Simulation summary

With r²SCAN+U, we obtain for CoGaGeO₅ in P1̄ an average volume per atom of 10.2 Å³ per atom.
With r2SCAN, we obtain for LaYb2N3 in P63/mmc an average volume per atom of 14.9 Å³ per atom.
Calculations on tetragonal NbO(PO₄) with r2SCAN yield an average volume per atom of 12.1 Å³ per atom. Measurements on NbO(PO4) (P4/n) find a volume of 11.97 Å³/atom (298 K, diffraction).
With r2SCAN, we obtain for HfZn₃ in P6₃/mmc an average volume per atom of 15.6 Å³ per atom.
Calculations on YScMnNiIr in Pbcm with r2SCAN yield an average volume per atom of 18.4 Å³ per atom.
With r²SCANh, we obtain for CuO in C2/c an average volume per atom of 9.9 Å³ per atom. Experimentally, CuO (Cc) has a volume of 10.19 Å³/atom (diffraction).
Calculations on SrCoSc₂S₆ in Cm with r2SCAN yield an average volume per atom of 19.8 Å³ per atom.
With HSE06, we obtain for SrLa₂Re₄O₁₂ in Pm an average volume per atom of 12.8 Å³ per atom.
Calculations on double perovskite Ba₂CaIrO₆ with r2SCAN yield an average volume per atom of 14.7 Å³ per atom. As measured, Ba2CaIrO6 (Fm-3m) has a volume of 14.63 Å³/atom (298 K, diffraction).
With r²SCAN+U, we obtain for NiNb2O6 in P42/mnm an average volume per atom of 11.3 Å³ per atom. As measured, NiNb2O6 (Pbcn) has a volume of 11.16 Å³/atom (diffraction).
With r2SCAN, we obtain for Pd₃Cu₄Ag in Im3̄m an average volume per atom of 13.4 Å³ per atom.
Calculations on BaSn2AsN in P3m1 with r2SCAN yield an average volume per atom of 28.5 Å³ per atom.
Calculations on TaMo₂N₃ in P6̄m2 with r2SCAN yield an average volume per atom of 10.3 Å³ per atom.
Calculations on Sc₂MoO₅ in P4₂/m with r2SCAN yield an average volume per atom of 11.6 Å³ per atom.
Calculations on TiO(SO₃) in R3̄m with r²SCAN+U+rVV10 yield an average volume per atom of 14.5 Å³ per atom.
With r2SCAN, we obtain for La₂NbAg in Fm3̄m (ISPIN = 1) an average volume per atom of 26.1 Å³ per atom.